First-principles data

We ran DFT-LDA on germanium(IV) nitride (P31c, trigonal) (uniaxial strain ∥ [0001]: +3.6%, transverse dimensions constant) and found that its hole mass (harmonic mean over directions) is 1.522 m_e. When LaNiBN (P4/nmm, tetragonal) ((100) plane strained biaxially by -1.5%) is calculated with GGA-PBE, the lattice constant c is 7.384 Å, the density is 7.148 g/cm³, the mean distance to the nearest neighbour is 1.880 Å, the shortest distance from La to its first shell of neighbours is 2.510 Å, the longest distance from La to its first shell of neighbours is 3.054 Å and the strain normal to the (100) plane is 1.549 %. Experiment gives unstrained LaNiBN (P4/nmm) a = 3.72, c = 7.59 Å. When GaInAsSb (R3m, rhombohedral) (pressurized to 1 GPa) is calculated with LDA (VWN), the theoretical band gap is 0.00 eV. When SrCaAl2O6 (P4/mmm, tetragonal) (uniaxial strain ε = -1.5% along [001]) is calculated with GGA-PBE, the volume is 10.8 Å³/atom.